Calculated properties

Crystal  Space group  Case  Method  Remark  Cell volume per atom [Å3/atom]  lab value
NaBiF₂Br₂  P4mm  -  PBE  -  20.2  -
tetragonal Mo$_2$Ta  I4/mmm  -  MACE-MPA-0 (machine-learned potential)  -  16.4  -
hcp Cu  -  -  PBEsol  -  11.5  Cu (Fm-3m): volume 11.58 Å³/atom (diffraction)
tetragonal NiIrSr$_2$O$_6$  I4/m  at 8 GPa  MACE-MPA-0 (machine-learned potential)  -  12.0  -
zincblende GaAs  F$\bar{4}$3m  -  PBE  -  23.8  volume 22.59 Å³/atom (diffraction)
tetragonal Al$_2$GaAs$_3$  I$\bar{4}$m2  ε_[001] = +2%, uniaxial  PET-MAD-S 1.6 (machine-learned potential)  -  23.1  -
monoclinic ordered Sn$_{0.25}$Ge$_{0.375}$Si$_{0.375}$  Pm  (001)-plane biaxial strain: -1.2%  r2SCAN  -  24.1  -
Ga2InAlAs4  P3m1  -  PBE+D3  -  25.0  -
rhombohedral KO$_3$Br  R3m  -  MACE-MPA-0 (machine-learned potential)  -  19.4  volume 16.95 Å³/atom (diffraction)
tetragonal ZrGeO$_4$  I$\bar{4}$m2  -  MACE-MPA-0+D3(BJ) (machine-learned potential)  -  12.8  ZrGeO4 (I41/a): volume 10.41 Å³/atom (diffraction)
trigonal TiSiC$_2$  P3m1  -  PET-OMat-S (machine-learned potential)  -  11.9  -
orthorhombic Al$_3$Cu$_2$  Immm  ε_[100] = -0.8%, uniaxial  PBEsol  -  13.8  -
trigonal ZrHf$_5$CN$_5$  P3m1  at 8 GPa  r2SCAN  -  11.5  -
Nb3Sb  Pm-3n  -2% biaxial strain in the (111) plane  r2SCAN  -  18.0  unstrained Nb3Sb (Pm-3n): volume 18.24 Å³/atom (diffraction)
orthorhombic W$_2$VTa  Pmmm  -  PBEsol  -  15.5  -
rhombohedral ordered GaTe$_{0.5}$Se$_{0.5}$  R3m  -  r2SCAN+D3(BJ)  -  27.5  -
monoclinic Si$_8$GeCSn$_6$  Cm  -  PBE  -  24.4  -
tetragonal SnCdCa$_2$H$_8$  P4mm  -  PBE+D3(BJ)  -  12.1  -
monoclinic PtWS$_2$Se$_2$  C2/m  at 3 GPa  rVV10  -  20.1  -
trigonal VTiHfN$_3$  P$\bar{3}$m1  -  PBEsol  -  9.7  -
rhombohedral Sn$_2$ZnMgO$_6$  R3  (0001)-plane biaxial strain: -1.5%  MACE-MPA-0 (machine-learned potential)  -  11.6  -
monoclinic IrTi$_2$HfSi$_4$  Pm  (001)-plane biaxial strain: +2.4%  MACE-MPA-0 (machine-learned potential)  -  15.2  -
triclinic Fe$_2$SrP$_4$O$_{14}$  P$\bar{1}$  in the ferromagnetic phase  PBE  -  12.9  Fe2SrP4O14 (P-1): volume 12.15 Å³/atom (298 K, diffraction)
InScN2  P3m1  -  PBEsol  -  14.5  -
orthorhombic SnZnMg$_{14}$  Amm2  -  PBE  -  22.4  -
orthorhombic Zn$_2$HgSe$_3$  Immm  -  PET-OMAD-S (machine-learned potential)  -  19.9  -
rocksalt SrS  Fm$\bar{3}$m  -  r2SCAN  -  27.7  volume 27.27 Å³/atom (diffraction)
monoclinic ordered InP$_{0.625}$As$_{0.375}$  Pm  -  PBE+D3(BJ)  -  27.1  -
SbGe2BiSe5  P3m1  -  rVV10  -  27.2  -
rhombohedral MgSiAs$_2$  R$\bar{3}$m  -  rSCAN  -  18.7  -
smithsonite (ZnCO3)  R-3c  +1.5% biaxial strain in the (0001) plane  WC  -  9.4  unstrained ZnCO3 (R-3c): volume 9.39 Å³/atom (diffraction)
tetragonal CoLiCsF$_4$  P4/mmm  at 4.5 GPa  PBE  doubtful  15.2  -